Simulation summary

crystal & symmetry & case & functional & remark & result & experiment \\
\hline
LiNa$_2$S$_4$Ta & P-42m & neutral Li vacancy ($\mathrm{V_{Li}}$), 32-atom supercell, referenced to the pure elements & SevenNet-0 (machine-learned potential) & - & formation energy E$_f$ 2.67 eV & - \\
C$_2$CaMn$_2$ & Fddd & - & PET-OMat-S (machine-learned potential) & - & V/N 11.7 A^3/atom & - \\
LaP$_2$Rh$_2$(100) surface & P4/nmm & 8.3 Å thin film & HSE06 hybrid DFT & - & calculated energy band gap 0.00 eV & - \\
BCoNi(010) surface & Fdd2 & 4.6 Å thin film & HSE06 hybrid DFT & doubtful & work function φ 5.22 eV & - \\
BaNiO2 & Cmcm & (100) surface, 11.3 Å film & HSE06 hybrid DFT & - & calculated energy band gap 1.86 eV & - \\
AlGa$_6$InN$_8$ & P3m1 & neutral interstitial N ($\mathrm{N_{i}}$), supercell size: 48 atoms & r²SCAN+D3(BJ)-ATM & - & cell spin magnetic moment 1 μ_B; maximum atom-resolved spin moment 0.317 μ_B & - \\
C$_4$Hf$_3$N$_2$Zr$_3$ & P-3m1 & B-on-N substitution ($\mathrm{B_{N}}$), 1 out of 6 & DFT (PBEsol) & - & ΔE$_{sub}$ 2.95 eV & - \\
Au$_2$Lu$_2$Sn(100) surface & P4$_2$/mnm & 11.6 Å thin film & SevenNet-0 (machine-learned potential) & - & surface energy per unit area 0.89 J m-2 & - \\
Co$_4$NiRu & Amm2 & - & r2SCAN meta-GGA & - & net magnetic moment μ 1.42 μB per atom & - \\
Hf$_2$InN & R3m & - & r²SCAN+D3(BJ)-ATM & - & density of electronic states g(E) within roughly 0.4 eV on either side of the Fermi level 0.345 states/eV per atom & - \\
spinel MnS$_4$Sc$_2$ & - & - & DFT (PBEsol) & not the ground state & maximum atom-resolved spin moment 4.098 μ_B & ordered moment 5.27 μB (cubic spinel, single crystal, for Mn, 1.38 K, single-crystal neutron diffraction refinement) \\
Ru$_5$Si$_4$Ta(101) surface & P4/mmm & 11.4 Å thin film & DFT (PBEsol) & - & density of electronic states g(E) within roughly 0.2 eV on either side of the Fermi level 0.477 states/eV per atom & - \\
Mg$_2$O$_4$Si & Cmc2$_1$ & Te-on-Si substitution ($\mathrm{Te_{Si}}$), 1 out of 10 & HSE06 hybrid DFT & - & a-axis lattice constant 2.824 Å; lattice constant b 9.489 Å; c-axis lattice parameter 9.396 Å; average distance from the dopant site to its 6 nearest neighbors 2.125 Å; relative change in volume per atom 4.041 % & - \\
CoRu$_3$ & P-6m2 & neutral Ru vacancy ($\mathrm{V_{Ru}}$) (next to 12 Ru), supercell size: 36 atoms, chemical potential limit: Co-rich & r2SCAN meta-GGA & - & formation energy E$_f$ 2.64 eV & - \\
LaYO3 & P6/mmm & - & r2SCAN meta-GGA & - & E$_f$ -3.51 eV/atom & - \\
NbScSi & P4/nmm & - & BLYP & - & density of electronic states g(E) within roughly 0.2 eV on either side of the Fermi level 1.008 states/eV per atom & - \\